| Compound | Symmetry | Case | Method | Remark | Result | measured |
|---|---|---|---|---|---|---|
| Sb2TiAlO6 | Pmm2 | - | GGA-PBE | - | density of states within about 0.2 eV of the Fermi level 0.243 states/eV per atom; spin polarisation near the Fermi level 48.72 %; largest spin moment on one atom 0.437 μB | - |
| Ru3SiGe4 | P3m1 | -1.5% biaxial strain in the (0001) plane | SCAN | - | density of states within about 0.2 eV of the Fermi level 0.684 states/eV per atom | - |
| PtAu$_{2}$Ag | F$\bar{4}$3m | same cell size and shape as AgAu$_{2}$In | revPBE | - | density of states within about 0.2 eV of the Fermi level 0.343 states/eV per atom; mean Fermi velocity 8.546 10⁵ m/s | - |
| HgMnSe$_{2}$ | R3m | - | GGA-PBE | not the ground state; doubtful | density of states within about 0.2 eV of the Fermi level 0.036 states/eV per atom; spin polarisation near the Fermi level 45.14 % | - |
| NbS$_{2}$ | P6$_{3}$/mmc | - | GFN1-xTB (tight binding) | - | density of states within about 0.2 eV of the Fermi level 1.387 states/eV per atom | - |
| NaMoS3 | Pm-3m | pressurized to 3 GPa | rSCAN | - | density of states within about 0.2 eV of the Fermi level 0.494 states/eV per atom | - |
| CdSiSb$_{2}$ | P4/mmm | same cell size and shape as ZnSiSb$_{2}$ | r²SCAN | - | density of states within about 0.2 eV of the Fermi level 0.442 states/eV per atom | - |
| VW$_{2}$N$_{3}$ | P$\bar{6}$ | - | GGA-PBEsol | - | density of states within about 0.2 eV of the Fermi level 0.815 states/eV per atom | - |
| GaInNAs | P3m1 | - | GGA-PBE | - | density of states within about 0.2 eV of the Fermi level 0.106 states/eV per atom | - |
| Pb2CoZnS4 | P4/mmm | at 3 GPa | GGA-PBEsol | - | density of states within about 0.2 eV of the Fermi level 0.561 states/eV per atom; spin polarisation near the Fermi level -70.93 %; largest spin moment on one atom 1.239 μB | - |
| HfTaSSe3 | - | sheet, +1.6% biaxial strain in its plane | r²SCAN | - | density of states within about 0.2 eV of the Fermi level 0.385 states/eV per atom; energy relative to the unstrained cell 5.956 meV/atom; mean in-plane stress, positive in tension 1.509 N/m | - |
| SnGaB$_{2}$ | R$\bar{3}$m | at 7.5 gigapascals | GGA-PBE | - | density of states within about 0.2 eV of the Fermi level 0.375 states/eV per atom; mean Fermi velocity 11.74 10⁵ m/s | - |
| Fe$_{3}$Pd$_{2}$ | R$\bar{3}$m | - | GGA-PBE | - | density of states within about 0.2 eV of the Fermi level 1.013 states/eV per atom; spin polarisation near the Fermi level -70.58 %; largest spin moment on one atom 2.966 μB | - |
| AlAu | R$\bar{3}$m | - | DFT-LDA | - | density of states within about 0.2 eV of the Fermi level 0.334 states/eV per atom; mean Fermi velocity 10.52 10⁵ m/s; shear modulus (Hill average) 28.00 GPa; Young's modulus (Hill average) 78.37 GPa; elastic constant C11 130.3 GPa; elastic constant C12 109.3 GPa | - |
| MoVS$_{5}$ | I4mm | at 2 gigapascals | GGA-PBE | - | density of states within about 0.2 eV of the Fermi level 0.644 states/eV per atom | - |
| Ni$_{3}$FeB$_{2}$ | Fmm2 | under uniaxial strain of +1% in the [010] direction | DFT-LDA | not the ground state | density of states within about 0.2 eV of the Fermi level 0.812 states/eV per atom; spin polarisation near the Fermi level -22.80 %; largest spin moment on one atom 1.418 μB | - |
| Nb$_{5}$S$_{4}$ | I4/m | - | GFN1-xTB (tight binding) | - | density of states within about 0.2 eV of the Fermi level 1.138 states/eV per atom; shear modulus (Hill average) 31.58 GPa; Young's modulus (Hill average) 81.20 GPa; elastic constant C11 95.12 GPa; elastic constant C12 43.30 GPa; elastic constant C13 45.30 GPa | - |
| CPb$_{3}$ | P$\bar{4}$m2 | - | GGA-PBEsol | - | density of states within about 0.2 eV of the Fermi level 0.517 states/eV per atom; mean Fermi velocity 6.569 10⁵ m/s | - |
| L21 InMnNi$_{2}$ | - | under biaxial strain of -0.8% in the (001) plane | PW91 | - | density of states within about 0.2 eV of the Fermi level 0.686 states/eV per atom; mean Fermi velocity 4.639 10⁵ m/s; spin polarisation near the Fermi level -35.83 %; largest spin moment on one atom 3.585 μB | unstrained InMnNi2 (Fm-3m): ordered moment 3.7 μB (for Mn, 15 K, XMCD) |
| Fe | Im$\bar{3}$m | starting from a body-centered cubic lattice | DFT-LDA | - | density of states within about 0.2 eV of the Fermi level 1.044 states/eV per atom; mean Fermi velocity 4.201 10⁵ m/s; spin polarisation near the Fermi level 29.93 %; shear modulus (Hill average) 118.8 GPa; Young's modulus (Hill average) 308.6 GPa; elastic constant C11 363.1 GPa | shear modulus 82 GPa (α, 293 K), Young's modulus 212 GPa (polycrystal, 293 K, flexural resonance), C11 234 GPa (single crystal, 300 K) |
| NbV$_{2}$CN$_{2}$ | Pm | - | GGA-PBE | - | density of states within about 0.2 eV of the Fermi level 0.251 states/eV per atom | - |
| HfSiCSn | P3m1 | - | GGA-PBE | - | density of states within about 0.2 eV of the Fermi level 0.440 states/eV per atom | - |
| TiVSiGe | Pm | +0.8% biaxial strain in the (010) plane | DFT-LDA | - | density of states within about 0.2 eV of the Fermi level 0.658 states/eV per atom; mean Fermi velocity 3.346 10⁵ m/s | - |
| NbWS4 | P-6m2 | +2% biaxial strain in the (0001) plane | GFN1-xTB (tight binding) | - | density of states within about 0.2 eV of the Fermi level 0.781 states/eV per atom; energy relative to the unstrained cell 8.039 meV/atom; mean in-plane stress, positive in tension 3.546 GPa | - |
| In$_{6}$AgAu | R$\bar{3}$m | - | GGA-PBEsol | doubtful | density of states within about 0.2 eV of the Fermi level 0.409 states/eV per atom | - |
| PbAg$_{2}$Ba | R$\bar{3}$m | under uniaxial strain of -1% in the [0001] direction | GGA-PBEsol | - | density of states within about 0.2 eV of the Fermi level 0.306 states/eV per atom; mean Fermi velocity 6.799 10⁵ m/s; uniaxial stress, positive in tension -0.383 GPa | - |
| Ta2MoVC4 | R-3m | +0.5% biaxial strain in the (0001) plane | GGA-PBEsol | - | density of states within about 0.2 eV of the Fermi level 0.364 states/eV per atom; energy relative to the unstrained cell 0.924 meV/atom; mean in-plane stress, positive in tension 3.124 GPa | - |
| beta1-AlCu$_{3}$ | - | - | GGA-PBE | - | density of states within about 0.2 eV of the Fermi level 0.273 states/eV per atom; mean Fermi velocity 11.73 10⁵ m/s | - |
| AlCuTi$_{2}$ | Cmmm | under uniaxial strain of +3.6% in the [100] direction | rev-vdW-DF2 | - | density of states within about 0.2 eV of the Fermi level 1.132 states/eV per atom; mean Fermi velocity 2.734 10⁵ m/s | - |
| TaBaO$_{3}$ | Pm$\bar{3}$m | under biaxial strain of -2% in the (001) plane | WC | - | density of states within about 0.2 eV of the Fermi level 0.221 states/eV per atom | - |
| MnSiS$_{3}$ | - | ultrathin sheet | DFT-LDA | - | density of states within about 0.2 eV of the Fermi level 0.418 states/eV per atom; spin polarisation near the Fermi level -45.70 %; largest spin moment on one atom 2.628 μB | - |
| Fe$_{5}$Y | P6/mmm | - | GGA-PBE | - | density of states within about 0.2 eV of the Fermi level 0.862 states/eV per atom; spin polarisation near the Fermi level 5.11 %; largest spin moment on one atom 1.986 μB | - |